{"compound": "Nb2RhAu2", "space_group": "Immm", "method": "DFT-PBEsol", "N(E) within ~0.2 eV of EF [states/eV per atom]": 0.689}
{"compound": "Sn3Ge2Se10", "space_group": "P-3m1", "system": "Pb substituting for Sn (site 2 of 2), 1 in 9", "method": "SCAN+rVV10", "remark": "doubtful: it includes the strain energy of another functional's geometry", "substitution energy E_sub [eV]": 1.35}
{"compound": "HgZn3SeTe3", "space_group": "P3m1", "system": "I substitutional on Te (I_{Te}) (next to 1 Hg and 3 Zn), 1 in 12", "method": "DFT (LDA)", "remark": "doubtful: it includes the strain energy of another functional's geometry", "substitution energy E_sub [eV]": 0.61}
{"compound": "BaPdGe (0 0 1)", "space_group": "P213", "system": "13.5 Å film", "method": "DFT-HSE06", "workfunction [eV]": 2.96}
{"compound": "YZrGe", "space_group": "P4/nmm", "system": "(100) surface, 12.4 Å film", "method": "r2SCAN+SOC", "remark": "doubtful: it includes the strain energy of another functional's geometry", "specific surface energy [J m⁻²]": 1.58}
{"compound": "Sc2Ti2SiGe", "space_group": "Imma", "method": "DFT-PBEsol", "volume per atom [Å3/atom]": 17.8}
{"compound": "BiAlO3", "space_group": "P4mm", "system": "Hg substitutional on Al (Hg_{Al}), 1 in 8", "method": "DFT-HSE06", "remark": "doubtful", "net spin magnetisation per cell [μB]": 0.000, "highest spin magnetic moment among all atomic sites [μB]": 0.000}
{"compound": "GeSi8C", "space_group": "R3m", "method": "DFT-HSE06", "N(E) within ~0.4 eV of EF [states/eV per atom]": 0.029}
{"compound": "CaSn2Se3 (0 1 0)", "space_group": "C2/m", "system": "12.7 Å film", "method": "r2SCAN+rVV10", "electron affinity χ [eV]": 4.34}
{"compound": "L12 Ni3Ge", "space_group": "Pm-3m", "system": "Cu substitutional on Ge (Cu_{Ge}), 1 in 8", "method": "optB86b-vdW", "N(E) within ~0.4 eV of EF [states/eV per atom]": 0.968, "spin polarization near EF [%]": -4.55, "net spin magnetisation per cell [μB]": 0.979, "highest spin magnetic moment among all atomic sites [μB]": 0.047}
{"compound": "BiSbTe3", "space_group": "R3m", "method": "r2SCAN+D3(BJ)", "heat of formation [eV atom⁻¹]": -0.20}
{"compound": "NiAs-type TiSe (11-20)", "system": "6.7 Å film", "method": "DFT-r2SCAN", "average nearest-neighbor distance [Å]": 2.477, "vertical distance between the film's topmost and bottommost nuclei [Å]": 5.598, "minimum distance between any two atoms [Å]": 2.410}
{"compound": "TaCo4Cu", "space_group": "F-43m", "system": "Au substitutional on Cu (Au_{Cu}), 1 in 4", "method": "DFT-r2SCAN", "substitution energy E_sub [eV]": -0.26}
{"compound": "ZrWMo2S8", "space_group": "P-6m2", "system": "neutral S vacancy (V_{S}) (site 2 of 4), 36-atom cell, from the pure elements", "method": "r2SCAN+SOC", "remark": "doubtful: it includes the strain energy of another functional's geometry", "E_form [eV]": 3.58}
{"compound": "SiO2", "space_group": "I-42d", "system": "Mg substitutional on Si (Mg_{Si}), 1 in 16", "method": "r2SCAN+rVV10", "net spin magnetisation per cell [μB]": 2, "highest spin magnetic moment among all atomic sites [μB]": 0.376}
{"compound": "Gd2S3-type Sc2O3", "method": "DFT-HSE06", "polycrystalline shear modulus in the Voigt-Reuss-Hill approximation [GPa]": 81.07, "modulus of elasticity (Hill average) [GPa]": 210.0, "VRH Poisson's ratio": 0.295, "aggregate compressional wave velocity VP [km/s]": 7.925, "polycrystalline shear wave velocity [km/s]": 4.272, "θD from elastic constants [K]": 652.3, "experimental value": "Sc2O3 (Ia-3): shear modulus 90.5 GPa (on a polycrystal), Young's modulus 228 GPa (polycrystal, 99.8% dense, ultrasonic pulse-echo), Poisson's ratio 0.288 (polycrystal, 99.8% dense, ultrasonic pulse-echo), longitudinal speed of sound 8.803 km/s (polycrystal, 99.8% dense, ultrasonic pulse-echo), transverse speed of sound 4.801 km/s (polycrystal, 99.8% dense, ultrasonic pulse-echo)"}
{"compound": "Mg3Y2Cu", "space_group": "R-3m", "system": "Ag substituting for Cu, 1 in 4", "method": "DFT-HSE06", "N(E) within ~0.4 eV of EF [states/eV per atom]": 0.666}
{"compound": "NaSr3Sb2H", "space_group": "Immm", "method": "DFT-HSE06", "remark": "doubtful: it includes the strain energy of another functional's geometry", "heat of formation [eV atom⁻¹]": -0.98}
{"compound": "Mg4Ag4BiSb3", "space_group": "I4mm", "method": "MACE-MPA-0 (machine-learned potential)", "heat of formation [eV atom⁻¹]": -0.21}
{"compound": "MgYPd2 (1 1 0)", "space_group": "P4/mmm", "system": "7.1 Å film", "method": "DFT (LDA)", "workfunction [eV]": 3.43}
{"compound": "Nb2WMoC4 (11-20)", "space_group": "P3m1", "system": "4.4 Å film", "method": "HISS", "remark": "doubtful: it includes the strain energy of another functional's geometry", "specific surface energy [J m⁻²]": 3.36}
{"compound": "HfO2", "system": "slab model of the (110) surface, about 11 Å thick, with Se for the outermost O", "method": "DFT-PBEsol", "average nearest-neighbor distance [Å]": 2.129, "thickness t measured between outermost atomic centres [Å]": 11.34, "distance from a substituted site to the nearest host atom in the film [Å]": 2.581}
{"compound": "Ag2InBS4 (1 0 0)", "space_group": "I-4", "system": "13.9 Å film", "method": "DFT-r2SCAN", "electron affinity χ [eV]": 3.65}
{"compound": "AlGaTe5", "space_group": "I-4", "method": "r2SCAN+D3(BJ)", "heat of formation [eV atom⁻¹]": -0.34}